At the PET-MAD-S 1.6 (machine-learned potential) level, RbBrF6 in R-3m shows an average volume per atom of 16.4 Å³ per atom.
Measurements on LaZn (Pm-3m) find a volume of 26.37 Å³/atom (diffraction). At the AM05 level, LaZn in Imma shows an average volume per atom of 24.1 Å³ per atom.
At the mBEEF level, RuAgCu2 in Pmm2, no. 25 shows an average volume per atom of 13.5 Å³ per atom.
In the lab, BBr3 (P63/m) at ambient pressure shows a volume of 30.65 Å³/atom (diffraction). According to HSE06+D3, BBr3 in P6_3/m, no. 176 (at a pressure of 3 GPa) has an average volume per atom of 25.7 Å³ per atom.
At the SOGGA level, LaRu2Zn3 in P6/mmm, no. 191 shows an average volume per atom of 16.5 Å³ per atom.
According to rSCAN, ScZr2N3 in Immm has an average volume per atom of 11.8 Å³ per atom.
According to MACE-MPA-0 (machine-learned potential), GaIn2B2As5 in Cm, no. 8 has an average volume per atom of 21.4 Å³ per atom.
According to r2SCAN meta-GGA, YSc5N6 in P-3m1 has an average volume per atom of 11.9 Å³ per atom.
According to DFT-LDA, Hf3BN2 in Immm has an average volume per atom of 11.8 Å³ per atom.
At the r2SCAN meta-GGA level, PtCd5 in P-62m, no. 189 shows an average volume per atom of 19.3 Å³ per atom.
At the DFT-LDA level, Y4Pt3Pd in P4/mmm, no. 123 shows an average volume per atom of 20.1 Å³ per atom.
At the r2SCAN meta-GGA level, Be2Zn3S3Te2 in R3m shows an average volume per atom of 20.8 Å³ per atom.
According to DFT-LDA, Ca2SeF2 in P-3m1 has an average volume per atom of 17.5 Å³ per atom.
According to r2SCAN meta-GGA, BaCu2GeSe4 in I222, no. 23 (under biaxial strain of +0.75% in the (001) plane) has an average volume per atom of 26.4 Å³ per atom.
At the DFT (PBEsol) level, La2YTl3S3TeSe2 in P1 shows an average volume per atom of 29.3 Å³ per atom.
At the rVV10 level, Mg3Zr2 in R-3m (+1% biaxial strain in the (0001) plane) shows an average volume per atom of 23.7 Å³ per atom.
At the r2SCAN meta-GGA level, Zr3SnO in Pm-3m, no. 221 shows an average volume per atom of 18.2 Å³ per atom.
At the PET-MAD-S 1.6+D3(BJ) (machine-learned potential) level, InSiS3 in P-31m (-1% biaxial strain in the (0001) plane) shows an average volume per atom of 21.3 Å³ per atom.
Measurements on Ti (P63/mmc) find a volume of 17.64 Å³/atom (diffraction). At the WC level, α-Ti in P6_3/mmc, no. 194 shows an average volume per atom of 16.8 Å³ per atom.
According to SevenNet-l3i5 (machine-learned potential), SrZn2Pd3 in P6/mmm, no. 191 has an average volume per atom of 18.9 Å³ per atom.
At the PET-OMat-S (machine-learned potential) level, Ba2Zn3 in P-3m1 shows an average volume per atom of 34.5 Å³ per atom.
Experimentally, K2PtS2 (Immm) at ambient pressure has a volume of 23.82 Å³/atom (diffraction). At the r2SCAN meta-GGA level, K2PtS2 in Cmc21 (at 1 GPa) shows an average volume per atom of 24.3 Å³ per atom.
According to DFT (PBEsol), CaNb2Pt2 in I4/mmm has an average volume per atom of 20.2 Å³ per atom.
At the r²SCAN+D3(BJ) level, In2S2Se in R-3m, no. 166 shows an average volume per atom of 23.3 Å³ per atom.